Computed values

Formula; Space group; System; experimental value; Theory; Remark; Result
W2P; P21/m, monoclinic; -; -; r2SCAN; -; magnetic moment 0.00 μB/atom
(0 0 1) Ta14Nb8HgBi4 surface; P4/mmm, tetragonal; -; -; r2SCAN; -; work function 4.29 eV
Zn3Al2GeSe8; P-4, tetragonal; -; -; HSE06; -; theoretical band gap 2.14 eV
SrCaBN2Cl; R3m, rhombohedral; -; -; r2SCAN; -; volume 19.1 Å³/atom
Ba7Bi7O18; P-1, triclinic; -; -; r²SCAN+U; -; volume 18.5 Å³/atom
chalcopyrite Ga0.5Al0.5As; -; Si_As center; -; a hydrogen-like model (on r²SCAN+rVV10's band mass); a hydrogen-like estimate; "Si's acceptor level above the valence-band top 0.06 eV; defect's deepest level, from the nearer band edge 0.06 eV"
CoAl2O4; Fd-3m; -; formation enthalpy = -1946.8 kJ/mol (cubic, 298 K); r²SCAN+U; -; formation energy -2.83 eV/atom
CdSb2O6; P321; -; CdSb2O6 (P-31m): band gap = 3.48 eV (powder, diffuse reflectance); HSE06; -; theoretical band gap 2.93 eV
Na15W4O20; P-1; -; -; r²SCAN+U; -; bulk modulus 63 GPa
MgCd2O3; Cmc21; -; -; r2SCAN; -; bulk modulus 111 GPa
Ca26ThC27Se9; P3m1, trigonal; -; -; HSE06; -; "density 3.20 g/cm³; energy above competing phases 114 meV/atom"
α-Mg2GeO4; -; -; density = 4.029 g/cm³ (olivine, single crystal, 298 K); r²SCAN+rVV10; -; "density 4.08 g/cm³; cohesive energy 5.33 eV/atom"
(11-21) FePdP surface; P-62m, hexagonal; slab: large; -; r2SCAN; -; adsorption energy of F by r2SCAN -0.82 eV
Sr10Ca2Al14O32Te; I-4; (310) surface; -; r2SCAN; may be polar; surface energy 1.21 J/m2
AlTi4N3; P63/mmc; (20-23) surface; -; PBEsol; -; surface energy 2.31 J/m2
Zr2FeAl3; R-3m, rhombohedral; -; -; r2SCAN; -; "spin polarisation of the current, negative for the minority spin 1 %; lowest plasma frequency of any direction 3.16 eV; highest plasma frequency of any direction 4.22 eV; resistivity times mean free path 14.3 10⁻¹⁶ Ω m²; resistivity times mean free path, along the best axis 10.5 10⁻¹⁶ Ω m²; resistivity times mean free path, along the worst axis 17.4 10⁻¹⁶ Ω m²"
(3 1 4) Ta2WRe4Al surface; I4/mmm, tetragonal; -; -; r2SCAN; -; work function 4.38 eV
(0 0 1) CaHf2SnS6 surface; C2/m, monoclinic; another cut; -; r²SCAN+rVV10; may be polar; surface energy 0.50 J/m2
Cd2Zn2Te3Se; C2, monoclinic; V_Zn^0 center; -; r²SCAN+rVV10; -; change of the net moment by a vacancy 0.86 μB
FeB-type ThSi; -; -; -; r2SCAN; -; mean energy of a set of vacancies 2.05 eV
Na4Sb2O5; P-1, triclinic; -; -; r2SCAN; -; volume 15.2 Å³/atom
B37N35; P3m1, trigonal; -; -; r2SCAN; -; volume 9.4 Å³/atom
(0 0 1) Sc2ZrTaOs4 surface; P4/mmm, tetragonal; -; -; r2SCAN; -; surface energy 3.11 J/m2
Lu2Te3; C2/m, monoclinic; -; -; HSE06; -; "theoretical least direct gap 1.94 eV; theoretical band gap with spin-orbit coupling 0.99 eV"
LiBeVO4; I-4, tetragonal; -; -; HSE06; -; theoretical least direct gap 5.36 eV
(2 0 -1) SrCa2N2 surface; C2/m, monoclinic; -; -; r2SCAN; -; surface energy 0.70 J/m2
Mn2GeO6; Cmmm, orthorhombic; -; -; r2SCAN; -; bulk modulus 255 GPa
(1 1 2) Ba5Ge3O surface; P4/ncc, tetragonal; -; -; r2SCAN; on (112), with the saddle 0.18 eV below the gas; barrier to splitting gaseous NH3 in r2SCAN 0.00 eV
cubic PbF2; -; -; band gap = 5.0 eV (CaF2 type, approximate); r2SCAN; -; theoretical band gap 4.93 eV
GaAl(BO3)2; R-3, rhombohedral; -; -; HSE06; -; theoretical band gap 7.06 eV
Rh5AgSn2; P4/mmm, tetragonal; -; -; r2SCAN; -; formation energy -0.21 eV/atom
Cs2InRhTe2Se2; P2/m, monoclinic; -; -; HSE06; -; "theoretical least direct gap 1.17 eV; theoretical band gap with spin-orbit coupling 0.90 eV"